Computed values

Bi1 In2 Pd4 Sb1 Zr4 [No. 82] (biaxially strained by +1% in the (001) plane) was studied in GGA-PBEsol, where its elastic strain energy equals 2.458 meV per atom and its mean biaxial stress (tension positive) equals 1.858 GPa.
Within GGA-PBEsol, Ti3AlC2 [P63/mmc] (+4.5% shear strain between [1-100] and [0001]) is found to have a DOS near EF (about ±0.4 eV) of 0.327 states/eV per atom, an elastic strain energy of 9.712 meV per atom and a tangential stress of 5.514 GPa.
Br6 Cd1 Si1 [No. 148] was studied in r²SCAN, where its average electron effective mass equals 0.35 m₀.
Within r²SCAN, NaLiMnS2 [Cm] is found to have a VRH shear modulus G of 23.81 GPa, a Hill-averaged Young's modulus of 59.77 GPa, a maximum local spin moment of 4.266 Bohr magnetons, a Poisson's ratio from the Hill-averaged bulk and shear moduli of 0.255, a vL (polycrystal) of 5.263 km/s and a speed of sound (shear waves, polycrystal) of 3.017 km/s.
Within r²SCAN+D3(BJ), Mo2 S8 Sn1 Zr1 [No. 38] is found to have a calculated VBM–CBM gap of 0.0 eV.
Within r²SCAN, HfMgTi2P2 [I4mm] is found to have a VRH shear modulus G of 59.51 GPa, a Hill-averaged Young's modulus of 154.7 GPa, an elastic stiffness c11 of 155.9 GPa, an elastic stiffness c12 of 106.8 GPa, an elastic stiffness c13 of 102.5 GPa and an elastic stiffness c33 of 243.1 GPa.
Within DFT-LDA, Ba2 Bi1 K1 O5 [No. 71] (remark: doubtful: it includes the strain energy of another functional's geometry) is found to have a ΔEf of -2.2 eV/atom.
Within r²SCAN, HfGeO4 [I41/a] (+2.4% biaxial strain in the (110) plane) (remark: doubtful: two programs disagree under PBEsol) is found to have an elastic strain energy of 13.09 meV per atom.
I3 Lu1 O9 [No. 14] was studied in CHGNet 0.3.0 (machine-learned potential), where its VRH shear modulus G equals 9.57 GPa, its Hill-averaged Young's modulus equals 23.83 GPa, its Poisson's ratio from the Hill-averaged bulk and shear moduli equals 0.245, its vL (polycrystal) equals 2.253 km/s, its speed of sound (shear waves, polycrystal) equals 1.309 km/s and its ΘD (elastic) equals 171.6 K.
Pb2SiS4 [Ama2] was studied in r²SCAN, where its density ρ equals 5.431 g/cc, its nearest-neighbor distance averaged over all atoms equals 2.341 Å, its unit-cell parameter a equals 9.679 Å, its cell length b equals 9.923 Å, its c-axis length equals 7.268 Å and its average first-shell bond length around the Pb site equals 3.018 Å. In the lab, Pb2SiS4 (monoclinic, P21/c) shows a density of 5.51 g/cm³ (calculated from X-ray cell).
fcc Ar (under 8 GPa pressure) was studied in rMGGAC, where its directionally averaged hole effective mass (harmonic mean) equals 1.465 m₀.
Within r²SCAN, Ba3 S1 Se2 [No. 164] (biaxially strained by +1% in the (11-20) plane) is found to have an elastic strain energy of 1.516 meV per atom and a mean biaxial stress (tension positive) of 0.753 GPa.
Within GFN1-xTB (tight binding), TaW3S4Se4 [Imm2] is found to have an average volume per atom of 18 Å^3/atom.
Co4 Mo1 Pt1 [No. 216] (+3% biaxial strain parallel to (001), zero out-of-plane strain) was studied in r²SCAN (remark: doubtful), where its magnetization M equals 1.1 μB per atom.
As1 Rh1 Th1 [No. 216] (cell parameters taken from ThRhSb) was studied in MACE-MPA-0 (machine-learned potential), where its K0 equals 53 GPa.
Within r²SCAN, Ir1 Ru3 Zr2 [No. 166] (cell parameters taken from Zr2IrCo3) is found to have a nearest-neighbor distance averaged over all atoms of 2.596 Å and an average nearest-neighbor distance at the 6-coordinate Ru site of 2.463 Å.
Within PET-OMat-S+D3(BJ) (machine-learned potential), ordered AlSe0.5S0.5 [No. 8] (remark: without LO-TO splitting) is found to have a highest optical phonon frequency at Γ of 473 cm⁻¹.
low-temperature orthorhombic La2CuO4 (biaxially strained by -3% in the (001) plane) was studied in SevenNet-l3i5 (machine-learned potential), where its average volume per atom equals 14 Å^3/atom. As measured, unstrained La2CuO4 (Cmce) has a volume of 13.63 Å³/atom (diffraction).
Within MACE-MPA-0+D3(BJ) (machine-learned potential), La1 Li1 Se2 [No. 166] is found to have a K0 of 42 GPa.
Al2 Mg1 Pd5 [No. 139] was studied in r²SCAN, where its K0 equals 149 GPa.
C10H12Sb2O4 [No. 2] was studied in HSE06+D3, where its average volume per atom equals 12 Å^3/atom.
LiFeBr2I2 [C2] (-1.5% biaxial strain in the (001) plane) was studied in GGA-PBEsol, where its magnetization M equals 0.0 μB per atom.
Within GGA-PBEsol, SrB6 [Pm-3m] (remark: without LO-TO splitting) is found to have a highest optical phonon frequency at Γ of 1246 cm⁻¹.
Cd1 O7 Si2 Zr1 [No. 5] (-4.5% strain along [100], no Poisson relaxation) was studied in HSE, where its calculated minimum direct energy gap equals 5.847 eV, its directionally averaged hole effective mass (harmonic mean) equals 2.133 m₀, its elastic strain energy equals 23.04 meV per atom and its uniaxial stress σ (positive in tension) equals -13.40 GPa.
Within GGA-PBEsol, Ag1 Bi1 Te2 [No. 123] is found to have a DOS near EF (about ±0.4 eV) of 0.459 states/eV per atom and a relative energy vs. the R3m polymorph of -71.94 meV per atom.
Within GLLB-SC, N [No. 194] (remark: doubtful) is found to have a directionally averaged hole effective mass (harmonic mean) of 3.986 m₀.
Ge1 Mo3 Nb3 Si1 [No. 146] was studied in GGA-PBEsol, where its DOS near EF (about ±0.2 eV) equals 0.380 states/eV per atom, its VRH shear modulus G equals 120.6 GPa, its Hill-averaged Young's modulus equals 307.7 GPa, its elastic stiffness c11 equals 385.0 GPa, its elastic stiffness c12 equals 145.2 GPa and its elastic stiffness c13 equals 155.8 GPa.
Cl4 Li2 Mn1 [No. 121] was studied in GGA-PBEsol, where its average volume per atom equals 23 Å^3/atom.
Within GAM, Pu3Al [P4mm] (+3.6% biaxial strain in the (001) plane) is found to have a DOS near EF (about ±0.4 eV) of 2.588 states/eV per atom and a maximum local spin moment of 4.957 Bohr magnetons.
Rh7 Zn1 [No. 225] was studied in GGA-PBEsol, where its average volume per atom equals 13 Å^3/atom.
ordered Mg0.2Zn0.8Se0.4Te0.6 [No. 160] (+2% uniaxial strain parallel to [11-20]) was studied in LAK, where its calculated minimum direct energy gap equals 1.332 eV.
Co1 Mo1 Ti3 V3 [No. 148] was studied in HSE, where its DOS near EF (about ±0.4 eV) equals 0.753 states/eV per atom.